W2Mo2SSe7 [P3m1], neutral antisite W on the Mo sublattice (site 2 of 2), 36-atom cell / HSE06@PBE / calculated widest gap near the Fermi level 1.150 eV / calculated gap between filled and empty levels 1.150 eV
Rb2OsBr6 [Fm-3m], (111) surface, 6.0 Å film / PBEsol / work function 5.01 eV
CoAgAl2 [P4/mmm] / PET-OMat-S (machine-learned potential) / shear modulus (Hill average) 50.11 GPa / Young's modulus (Hill average) 131.4 GPa / elastic constant C11 188.2 GPa / elastic constant C12 91.87 GPa / elastic constant C13 95.96 GPa / elastic constant C33 124.1 GPa
VCr2Ta3C6 [P3] / PBE / density 9.847 g/cm³ / mean distance to the nearest neighbour 2.023 Å / lattice constant a 5.116 Å / lattice constant c 5.727 Å / mean distance from V to its 3 nearest neighbours 2.091 Å / mean distance from Cr to its 3 nearest neighbours 1.967 Å
MgHgZnTe3(100) slab [Imm2], 8.9 Å film / HSE06@PBE / electron affinity 3.59 eV
ordered K0.5Na0.5H, (110)-oriented film, about 10 Å thick ({100} on the underlying cubic axes), with Tl for the outermost K / PBE / ionization energy 3.59 eV
cubic diamond (carbon), (110) face, 18.9 Å film, hydrogen-capped / r²SCAN / electron affinity 0.58 eV
RuCoSi2(001) slab [P21], 4.6 Å film / PBEsol / work function 4.66 eV
Sr2OI2 [Ibam] / PBE+D3 / volume 31.0 Å³/atom; vs observed: volume 31.09 Å³/atom (173 K, diffraction)
ordered Sc0.5In0.5N [C2/m] / PBEsol / volume 11.9 Å³/atom
Li4BaN2(110) slab [I41/amd], 4.1 Å film / PBE+D4 / ionization energy 2.01 eV
ordered Mg0.5Zn0.5O(11-20) slab [R-3m], 6.1 Å film / LDA / electron affinity 4.01 eV